mTASK gives the (001) surface of OsAl2 (I4/mmm) (12.4 Å film) a calculated VBM–CBM gap of 0.00 eV.
TM predicts that CsVP2S7 (C2, No. 5) has a magnetic moment of 0.18 μ_B/atom.
DFT (PBEsol) predicts that LaBiO3 (Pnma) has a bulk modulus B0 of 94 GPa.
r2SCAN meta-GGA gives TaNbC2 (R3m, No. 160) a DOS near EF (about ±0.4 eV) of 0.333 states/eV per atom.
DFT (PBEsol) predicts that an Al_{Ge} center (4-fold site) in CeIrGe3 (I4mm, No. 107) (substitution level 1/15) (remark: doubtful) has a total spin moment per cell of 2.441 Bohr magnetons.
r2SCAN meta-GGA gives Mn3Cr5Fe3Si5 (R3m, No. 160) (remark: doubtful) a V/N of 11.8 Å^3/atom.
r2SCAN meta-GGA gives Sc2PtPdGa4(010) (Amm2, No. 38) (film 8.4 angstroms in thickness) a WF of 4.36 eV.
Measurements on undoped GaP (F-43m) find a band gap of 2.35 eV (an indirect gap, at 1.3 K). HSE06 hybrid DFT gives vanadium incorporated on the Ga sublattice in gallium(III) phosphide (GaP) (substitution level 1/27) (remark: doubtful: the step to a band edge, which was taken from another method's bands, may not hold here) a calculated width of the largest electronic gap close to EF of 1.738 eV and a calculated highest occupied to lowest unoccupied eigenvalue gap of 1.738 eV.
MACE-MPA-0 (machine-learned potential) gives KCuH2(110) (C2/m, No. 12) (film 8.3 angstroms in thickness) (remark: doubtful) a surface energy of 0.44 J m⁻².
r2SCAN meta-GGA gives Fe3Ga2(10-11) (R-3m, No. 166) (film 6.7 angstroms in thickness) (remark: doubtful: it includes the strain energy of another functional's geometry) a surface energy of 1.55 J m⁻².
BEEF-vdW gives a neutral V_{Ge} center (4-fold site) in Ca2AgZn4Ge3 (P-4m2, No. 115) (30-atom supercell) (remark: doubtful: the cell's symmetry or starting geometry may have kept it from a lower structure) a DOS near EF (about ±0.4 eV) of 0.352 states/eV per atom.
rVV10 predicts that an atomically thin sheet of CdSbO2F (P21/m, No. 11) (thickness 1 layer) has an electron affinity (EA) of 4.01 eV.
DFT (PBEsol) predicts that CaIn2SnBi2 (Pmc21, No. 26) has a bulk modulus B0 of 37 GPa.
r2SCAN+SOC predicts that Ca2Pd3Sb(10-10) (P63/mmc, No. 194) (film 9.7 angstroms in thickness) (remark: doubtful) has a DOS near EF (about ±0.2 eV) of 0.490 states/eV per atom.
HSE06 hybrid DFT gives a neutral V_{N} center (next to 2 Ca, 3 Hf and 1 Sc) in CaScHf2N4 (Imma, No. 74) (32-atom supercell) a DOS near EF (about ±0.4 eV) of 0.161 states/eV per atom.
r2SCAN meta-GGA gives a Sb_{Zr} center in lead zirconate titanate 50/50 (Pb2ZrTiO6) (Cm, No. 8) (substitution level 1/4) an a-axis lattice constant of 5.957 angstrom, a b lattice parameter of 5.795 angstrom, a c-axis lattice parameter of 7.986 angstrom, an avg. dopant–NN distance (6 neighbors) of 2.087 angstrom and a relative change in volume per atom of -0.209 %.
DFT (PBEsol) gives B substituting for C (next to 2 Nb and 4 Zr) in Zr3NbC4 (Cmmm) (12.5% B) a DOS near EF (about ±0.4 eV) of 0.213 states/eV per atom.
HSE06 hybrid DFT predicts that a Cd_{Zn} center in ScAg2ZnF7 (Imm2, No. 44) (substitution level 1/4) (remark: doubtful: it includes the strain energy of another functional's geometry) has a substitution energy E_sub of 0.82 eV.
SCAN predicts that Fe4Si5Ge3 (C2, No. 5) (remark: doubtful) has an electron effective mass of 7.78 m_e.
r2SCAN+rVV10 gives an Au_{Nb} center in monoclinic aluminium niobate (substitution level 1/6) a calculated highest occupied to lowest unoccupied eigenvalue gap of 1.306 eV.
r2SCAN+D3(BJ) gives SnPt2Se6 (P-31m, No. 162) a formation energy per atom of -0.46 eV per atom.
DFT (PBEsol) gives IrAl3(0001) (P63/mmc, No. 194) (film 11.6 angstroms in thickness) a surface energy of 1.60 J m⁻².
r2SCAN meta-GGA predicts that Zn2AlIn2MnS8 (C2/m, No. 12) has a DOS near EF (about ±0.4 eV) of 0.132 states/eV per atom, a DOS spin polarization near EF of 99.72 %, a largest on-site spin moment of 3.935 Bohr magnetons and a ΔH_mix relative to Zn2In3MnS8 (R-3m) and Zn2Al3MnS8 (R-3m) of 13.29 meV per atom.
HSE06 hybrid DFT gives a neutral V_{N} center (next to 3 Hf and 3 Nb) in Hf3ZrNb2N6 (P-6m2, No. 187) (48-atom host supercell, chemical potentials taken from the elemental phases) (remark: doubtful: it includes the strain energy of another functional's geometry) an energy of formation of 2.94 eV.